DFT results

r²SCAN predicts that the (001) facet of KNa2SbS4 (I-42m) (d_slab = 3.9 Å) has a surface energy of 0.2 J/m2.
In the lab, AlP (F-43m) shows a band gap of 2.45 eV (300 K, indirect). AM05 gives zinc-blende AlP (F-43m) a calculated band gap of 1.5 eV.
DFT-LDA gives a two-dimensional crystal of 1T-TiSe2 (3 layers thick) a cleavage energy of 0.3 J/m2.
LDA (VWN) predicts that SrCaBr2Cl2 (R3m) (remark: doubtful: it includes the strain energy of another functional's geometry) has an energy of mixing from SrCaCl4 and SrCaBr4 in the R-3m structure of 17.09 meV/atom.
GGA-PBEsol predicts that HfGeSi4N8 (Pm) (remark: doubtful: the cell and its end members may not have kept one structure) has an energy of mixing from GeSi2N4 and HfSi2N4 in the Pm structure of 21.05 meV/atom.
As measured, GaN (P63mc) has a volume of 11.52 Å³/atom (diffraction). PBEsol+D3 gives GaN a volume of 12 Å³/atom.
GGA-PBEsol predicts that the (110) facet of Si (slab thickness 5.8 Å, H-passivated) has an ionization energy of 4.9 eV.
HSE06@PBE predicts that the (110) facet of tetragonal AgGaS2 (d_slab = 7.9 Å) has an ionization energy of 6.7 eV.
GGA-PBE predicts that HfZr3O8 (P1) has a mean distance from Zr to its 7 nearest neighbours of 2.179 Å.
GGA-PBE gives HfGeO4 (Cmmm) a lattice constant a of 6.564 Å, a lattice constant b of 6.700 Å and a lattice constant c of 3.074 Å.
GGA-PBEsol gives a neutral oxygen vacancy in fergusonite LaNbO4 (C2/c) (periodic cell with 24 atoms) a mean outward shift of the defect site's first shell of neighbours of -0.066 Å and a largest shift of a host atom of 0.181 Å.
GGA-PBE predicts that a (0001)-oriented film of Ag (approx. thickness 7 Å, Au instead of the outermost Ag) has a density of states within about 0.2 eV of the Fermi level of 0.313 states/eV per atom.
LAK predicts that the (100) facet of alpha-PbO2-type GeO2 (d_slab = 8.6 Å) has an electron affinity of 6.2 eV.
GGA-PBE predicts that Sr2HfTiO6 (I4/m) (remark: doubtful) has a hole mass (harmonic mean over directions) of 1.660 m_e.
GGA-PBEsol predicts that the (110) surface of YPtSb (F-43m) (9.2 Å film) has a work function of 3.6 eV.
r²SCAN predicts that In2AlGaP3As (Cm) has a formation energy of -0.5 eV/atom.
GGA-PBEsol gives a two-dimensional crystal of W4TeSe7 (remark: doubtful) an electron affinity of 3.4 eV.
GGA-PBE predicts that a neutral vacancy in bcc Li (periodic cell with 54 atoms) has a density of states within about 0.4 eV of the Fermi level of 0.486 states/eV per atom.
In experiments on NbO2 (distorted rutile (low-temperature tetragonal), I41/a), the band gap is 0.57 eV (film, 20 nm, FTIR reflectance and transmittance). GGA-PBE gives the (110) facet of NbO2 (I4_1/a) (d_slab = 10.3 Å) a calculated band gap of 0.0 eV.
GFN1-xTB (tight binding) predicts that neutral interstitial molybdenum in Mo3ReS8 (Pmm2) (periodic cell with 24 atoms) (remark: doubtful: the cells may differ in a second way, such as a distortion that only some of them made, so their differences needn't come from the stated change) has a density of states within about 0.4 eV of the Fermi level of 0.534 states/eV per atom.
r2SCAN+rVV10 predicts that neutral tellurium on the tin site in SnSb2Te4 (R-3m) (periodic cell with 28 atoms) (remark: doubtful: the moment doesn't fit the electron count, so bands are partly filled on this k-mesh) has a net spin moment of the cell of 1.559 μB and a largest spin moment on one atom of 0.364 μB.
GGA-PBE gives TaNbW2O8 (Cmm2) a formation energy of -2.3 eV/atom.
rSCAN gives a phosphorus atom occupying a silicon lattice site (site 1 of 15) in GeSi15 (P3m1) (1/45 substitution) (remark: doubtful: it includes the strain energy of another functional's geometry) a substitution energy of 0.4 eV.
MACE-MPA-0 (machine-learned potential) predicts that neutral germanium on the silicon site in Si2GeO6 (C2) (36-atom supercell, elemental reference states) has a formation energy of 3.6 eV.